* cubic SrSnO3 (Pm-3m): PBEsol static dielectric constant 78; vs observed: SrSnO3 (perovskite, Pnma): static permittivity = 18 (ceramic, 293 K, at 1 MHz)
* trigonal Pb2SSe (P3m1, #156): PBEsol (remark: without LO-TO splitting) highest zone-center phonon 158 cm⁻¹
* tetragonal GeO8SiZr2 (I-4, #82): HSE06@PBE calculated band gap 6.2 eV
* monoclinic Ge3O8Si (P2, #3): rigid-ion Morse (force field) volume 9 Å³ per atom
* Se2SnZn, 2D slab: PBEsol (remark: doubtful) electron affinity 5.0 eV
* orthorhombic CW3 (Pnma, #62), -0.8% biaxial strain in the (010) plane: LDA density of states within about 0.4 eV of the Fermi level 0.432 states/eV per atom, energy relative to the unstrained cell 3.200 meV/atom, mean in-plane stress, positive in tension -5.079 GPa
* wurtzite CSi, +1.5% biaxial strain in the (0001) plane: PBE (remark: without LO-TO splitting) highest zone-center phonon 813 cm⁻¹; vs observed: unstrained CSi (3C (zinc blende), F-43m): highest zone-centre phonon = 797.5 cm⁻¹ (292 K, FTIR reflectance)
* SiGe (Pmm2): B3LYP calculated smallest direct gap 1.875 eV
* hexagonal Ga2SeTe (P6_3mc, #186), -1.5% biaxial strain in the (0001) plane: PET-MAD-S 1.6+D3(BJ) (machine-learned potential) (remark: without LO-TO splitting) highest zone-center phonon 302 cm⁻¹
* trigonal C2Mo3N4Nb3 (P-3m1, #164): r²SCAN density of states within about 0.4 eV of the Fermi level 0.437 states/eV per atom
* rhombohedral N7Ru6Ta (R-3, #148), on the lattice of TaNb6N7: r²SCAN (remark: doubtful: the average over energy may be far from the value at the Fermi level itself, and can even change the other way) density of states within about 0.4 eV of the Fermi level 0.437 states/eV per atom
* T-CuLa2O4 (I4/mmm, #139): PBE density of states within about 0.4 eV of the Fermi level 0.160 states/eV per atom
* monoclinic SSe3Sn2 (Pm, #6), +2.4% uniaxial strain along [001]: PBE+D3(BJ) (remark: doubtful: the k-points may have missed a band edge, or a crossing of bands) calculated smallest direct gap 0.790 eV
* chalcopyrite BeN2Si (I-42d, #122): PBE volume 8 Å³ per atom; vs observed: BeN2Si (Pna21): volume = 8.36 Å³/atom (diffraction)
* trigonal AlN2Sc (P3m1, #156): PBEsol calculated smallest direct gap 3.218 eV
* cubic Ce3InO (Pm-3m, #221): MACE-MPA-0 (machine-learned potential) bulk modulus 71 GPa
* HgZn7Se4S4 (Pm), +1% biaxial strain in the (001) plane: PET-MAD-S 1.6 (machine-learned potential) volume 22 Å³ per atom
* AlB5As6 (P-62m): PBE+D3(BJ) formation energy 0.5 eV per atom
* orthorhombic CHf4N3 (Cmmm, #65), +3% biaxial strain in the (100) plane: r²SCAN calculated band gap 0.0 eV
* ZrSnTe4 (P3m1): PBE density of states within about 0.2 eV of the Fermi level 0.407 states/eV per atom
* hexagonal Co3Cu (P-6m2, #187): r²SCAN volume 11 Å³ per atom
* tetragonal Ca2LaPSi (P4mm, #99): WC formation energy -0.4 eV per atom
* monoclinic Au10CdSn (C2, #5), -1.5% biaxial strain in the (001) plane: PBE density of states within about 0.4 eV of the Fermi level 0.325 states/eV per atom, energy relative to the unstrained cell 3.687 meV/atom, mean in-plane stress, positive in tension -1.624 GPa
* wurtzite AsIn (P6_3mc, #186), +0.5% biaxial strain in the (11-20) plane: PET-OMat-S (machine-learned potential) volume 30 Å³ per atom; vs observed: unstrained AsIn (F-43m): volume = 27.79 Å³/atom (diffraction)
* HfO2 (P42/nmc): PBEsol (remark: doubtful) Poisson's ratio (Hill average) 0.333; vs observed: HfO2 (phase not stated): Poisson's ratio = 0.25 (bulk value)
* trigonal Nb2SSe2Te (P3m1, #156), P3m1 order with 31% unlike pairs: r2SCAN+D3(BJ) volume 23 Å³ per atom
* AlMoCo6 (P4/mmm): PET-OMat-S (machine-learned potential) shear modulus (Hill average) 96.77 GPa, Young's modulus (Hill average) 247.5 GPa, elastic constant C11 257.1 GPa, elastic constant C12 149.8 GPa, elastic constant C13 153.4 GPa, elastic constant C33 250.0 GPa
* Pb2ZrTiO6 (P4/mmm): MACE-MPA-0 (machine-learned potential) volume 14 Å³ per atom
* TaWTiN3 (P-6): MACE-MPA-0 (machine-learned potential) formation energy -0.9 eV per atom
* orthorhombic Mg7O8Zn (Cmmm, #65), -0.75% uniaxial strain along [100]: LDA calculated smallest direct gap 4.319 eV
* cubic GeO2 (Fm-3m, #225): WC energy relative to the P3221 structure 433.0 meV/atom
* TaS2, sheet, +1% biaxial strain in its plane: r²SCAN density of states within about 0.2 eV of the Fermi level 0.753 states/eV per atom, energy relative to the unstrained cell 3.429 meV/atom, mean in-plane stress, positive in tension 1.640 N/m